DFT results

According to rSCAN, CaC2-type BaC$_{2}$ (remark: without LO-TO splitting) has a top zone-centre optical mode of 1903 1/cm. In the lab, it shows a highest zone-centre phonon of 1832 cm⁻¹ (powder).

According to GGA-PBE, Al$_{4}$As$_{3}$Sb [P$\bar{4}$3m] (remark: without LO-TO splitting) has a top zone-centre optical mode of 376 1/cm.

At the r2SCAN meta-GGA level, CdMgS$_{4}$Zn$_{2}$ [P3m1] shows a V/N of 22 Å3/atom.

According to r2SCAN meta-GGA, Ga$_{3}$PSb$_{2}$ [I$\bar{4}$m2] (fixed Al$_{3}$PSb$_{2}$ cell) has a calculated minimum direct band gap of 0.402 eV.

At the rev-vdW-DF2 level, Cl$_{2}$I$_{2}$Ta [Immm] (+6.75% shear, axes [010] and [100]) shows a calculated minimum direct band gap of 1.011 eV.

At the GGA-PBEsol level, MoHfCN [R3m] shows a heat of formation of -0.9 eV/atom.

At the PBE+D3(BJ) level, Br$_{6}$CoRu [P$\bar{3}$1m] (remark: doubtful) shows a density of states N(E) averaged over approximately E$_{F}$ ± 0.2 eV of 0.465 states/eV per atom and a spin polarization near E$_{F}$ of -82.81 %.

At the MACE-MPA-0 (machine-learned potential) level, AlBiSe$_{3}$ [R3c] shows an isotropic shear modulus μ (Hill approximation) of 13.06 GPa, a Young's modulus (Voigt–Reuss–Hill average) of 35.73 GPa, a C11 of 72.94 GPa, a C12 of 48.31 GPa, a C13 of 27.96 GPa and a C33 of 59.32 GPa.

At the MACE-MPA-0 (machine-learned potential) level, GeO$_{8}$Si$_{2}$Sn [Cmmm] (under an applied pressure of 5 GPa) shows a V/N of 9 Å3/atom.

According to HSE06 hybrid DFT, Na$_{2}$NbO$_{6}$Ta [R$\bar{3}$] has a calculated band-gap energy of 3.7 eV.

According to GW (G0W0@PBE), S$_{2}$Se [C2] (P1-type order, 33% pairs of dissimilar atoms) has a calculated band-gap energy of 2.2 eV.

At the GGA-PBEsol level, Si-III shows an E − E(diamond structure) of 120.2 meV per atom.

At the GGA-PBE level, FeAsS [P21/c] (remark: doubtful) shows a low-frequency dielectric constant of 37.

According to GGA-PBE, O$_{2}$Ti [P6$_{2}$22] has a heat of formation of -3.0 eV/atom. As measured, O2Ti (rutile, P42/mnm) has a formation enthalpy of -930 kJ/mol.

According to r2SCAN meta-GGA, cubic perovskite O$_{3}$SrTi has a calculated density of 5.109 g/cm³, a mean nearest-neighbour distance of 2.115 Å, a unit-cell edge length a of 3.907 Å and a closest interatomic contact involving titanium of 1.953 Å. In experiments on O3SrTi (Pm-3m), the density is 5.1 g/cm³ and a = 3.905 Å (perovskite, 298 K, cubic or pseudocubic cell).

According to GGA-PBE, Fe7Pd [Cmmm] (-1% uniaxial strain along [100]) has a maximum first-shell Pd–neighbour separation r$_{max}$ of 3.039 Å and a mean transverse strain ε$_{trans}$ of 0.383 %.